Bi4O7 (P-1) was studied in r2SCAN, where its volume equals 15.6 Å³/atom. In the lab, it shows a volume of 15.47 Å³/atom (diffraction).
BNbPt7 (P4/mcc) was studied in r2SCAN+rVV10, where its volume equals 14.8 Å³/atom.